1. trichromium silicide (No. 225), ε_biax = +3% in the (110) plane: revPBE (remark: doubtful) total magnetic moment per atom 0.50 μB/atom
2. MnFeCr₄S₈ (No. 216): GGA-PBEsol (remark: not the ground state) total magnetic moment per atom 1.45 μB/atom
3. Mn2Pt3Ni3 (P4mm), +1% uniaxial strain along [100]: GGA-PBEsol total magnetic moment per atom 1.15 μB/atom
4. Fe₂Co₃PdNi₂ (No. 25), +3.6% shear deformation between [001] and [010]: GGA-PBE total magnetic moment per atom 1.51 μB/atom
5. MnCoSi (No. 194): optB86b-vdW total magnetic moment per atom 0.82 μB/atom
6. strontium iron niobate (No. 123): r²SCAN+rVV10 total magnetic moment per atom 0.47 μB/atom
7. MnSnTa₂O₈ (No. 12), ↑↓↑↓ spin stacking of (001) planes: vdW-DF-cx total magnetic moment per atom 0.00 μB/atom
8. FeCo₂Pt (No. 8): GGA-PBE total magnetic moment per atom 1.61 μB/atom
9. Mn₂Tl₂O₅ (No. 36): r²SCAN total magnetic moment per atom 0.01 μB/atom
10. Re₂CoGa (No. 225), at the lattice parameters of Fe₂CoGa: GGA-PBEsol total magnetic moment per atom 0.22 μB/atom
11. Ca₂MgCr₂O₇ (No. 36): PBE+U total magnetic moment per atom 0.33 μB/atom
12. Mg₂CuO₃ (No. 71): BLYP total magnetic moment per atom 0.00 μB/atom
13. ordered Co₂Si₀.₇₅Ge₀.₂₅ (No. 6): GGA-PBEsol total magnetic moment per atom 0.15 μB/atom
14. FeCo₃ (No. 123), ε_biax = +1% in the (100) plane: GGA-PBE total magnetic moment per atom 1.90 μB/atom
15. iron palladium (No. 166), ↑↓↑↓ spin stacking of (112̄0) planes: GGA-PBE total magnetic moment per atom 0.00 μB/atom [expt.: Fe0.5Pd0.5 (alloy, Fm-3m): saturation moment per atom 1.586 μB]
16. KCrP₂S₇ (No. 5): HSE total magnetic moment per atom 0.27 μB/atom